Computed values

Ti2N2O (space group Cmc21) was studied in GGA-PBE, where its cell volume per atom equals 16.7 Å³ per atom.
A sheet of beta-GaS (space group P63/mmc) (3 layers) was studied in revPBE+D3, where its IP equals 5.59 eV. Experiment gives GaS (P63/mmc) an ionisation energy of 6.5 eV.
Within GGA-PBE, Cd6S3Te2Se (space group P31m) is found to have a lattice constant a of 7.591 Å and a length of lattice vector c of 7.176 Å.
Within optB88-vdW, a two-dimensional structure of monoclinic FeCoO₄ (space group P2/m) (2 ML) is found to have a work function Φ of 7.73 eV.
Within PET-OMAD-S+D3(BJ) (machine-learned potential), the (100) surface of AlB2N3 (space group Imm2) (6.8 Å film) is found to have a surface energy per unit area of 2.30 J/m2.
Within r2SCAN meta-GGA, a (001)-oriented rock salt HfC surface (11.6-Å-thick slab) is found to have a work function Φ of 4.17 eV. As measured, HfC (Fm-3m) has a work function of 3.4 eV.
Within GGA-PBE, orthorhombic RhCoNi₃ (space group Imm2) (remark: doubtful: it includes the strain energy of another functional's geometry) is found to have a formation energy referenced to the Immm phases of RhCo₄ and RhNi₄ of -8.255 meV/atom.
Within GGA-PBE, a Pb dopant on a Ga site in chalcopyrite AgGaSe₂ (with 12.5% lead) is found to have a lattice constant a of 6.068 Å, a length of lattice vector c of 11.51 Å, an average bond length at the dopant site (4 nearest neighbors) of 2.815 Å and a relative variation of the volume per atom of 2.925 %.
Within PET-OMat-S (machine-learned potential), the (11-20) surface of InGaNSb (space group R3m) (5.8 Å film) is found to have a surface energy per unit area of 0.38 J/m2.
a (010)-oriented orthorhombic TiGe₂ surface (space group Immm) (3.5-Å-thick slab) was studied in optB86b-vdW (remark: doubtful), where its DOS near EF (about ±0.2 eV) equals 0.223 states/eV per atom.
Within HSE06 hybrid DFT, orthorhombic BaSrZr₂O₆ (space group Amm2) is found to have a calculated Eg of 4.71 eV.
Within DFT-LDA, Cu substituting for Ni in NiZnAl4 (space group I422) (1 in 4) (remark: doubtful: it includes the strain energy of another functional's geometry) is found to have a substitution energy of 0.90 eV.
A neutral Bi antisite on the Na site in rhombohedral NaBiH₆ (space group R-3) (32-atom simulation cell, -1.5% equibiaxial strain parallel to (0001)) was studied in GGA-PBE, where its mean outward relaxation of the nearest neighbours around the defect equals -0.201 Å and its displacement d_max of the most displaced host atom equals 0.246 Å.
Within GGA-PBE, monoclinic Mg₃AsBi (space group Pm) is found to have a DOS near EF (about ±0.4 eV) of 0.084 states/eV per atom.
orthorhombic RuAl₂ (space group Fddd) was studied in DFT-LDA, where its calculated ε(lowest unoccupied) − ε(highest occupied) equals 0.064 eV.
The (0001) surface of α-quartz SiO2 (space group P3221) (11.0 Å film) was studied in PBE+D3(BJ) (remark: doubtful: it includes the strain energy of another functional's geometry), where its surface energy per unit area equals 2.26 J/m2. Experiment gives SiO2 (quartz, P3121) a mean surface energy of 0.78 J/m² (powder).
Within GGA-PBEsol, a Te dopant on a Br site in trigonal H₂Cd₂O₂BrCl (space group P3m1) (1 out of 4) is found to have a calculated max. energy gap near EF of 0.338 eV and a calculated ε(lowest unoccupied) − ε(highest occupied) of 0.000 eV.
hexagonal VWN₂ (space group P-6m2) was studied in MACE-MPA-0 (machine-learned potential), where its E_form equals -0.63 eV atom⁻¹.
A sheet of Bi2OS2 (space group P4/nmm) (2 layers) was studied in DFT-LDA, where its electron affinity equals 4.64 eV.
Within DFT-LDA, rhombohedral MgZn₂O₃ (space group R3) is found to have a calculated max. energy gap near EF of 1.490 eV and a calculated ε(lowest unoccupied) − ε(highest occupied) of 1.490 eV. In the lab, MgZn2O3 (alloy, P63mc) shows a band gap of 3.99 eV (film, optical transmission).
The (100) surface of K5Cl3Br2 (space group C2/m) (6.6 Å film) was studied in HSE06@PBE, where its electron affinity equals 1.88 eV.
Within GGA-PBEsol, a (0001)-oriented hexagonal MoRu₃ surface (space group P6₃/mmc) (6.4-Å-thick slab) is found to have a DOS near EF (about ±0.2 eV) of 1.142 states/eV per atom.
A Si dopant on a Ge site (site 2 of 2) in trigonal Ge₂SbAsTe₅ (space group P3m1) (1 out of 8) was studied in DFT-LDA (remark: doubtful), where its substitution energy equals 0.50 eV.
a (11-20)-oriented rhombohedral WTi₃C₄ surface (space group R-3m) (4.6-Å-thick slab) was studied in GGA-PBE, where its DOS near EF (about ±0.2 eV) equals 0.547 states/eV per atom.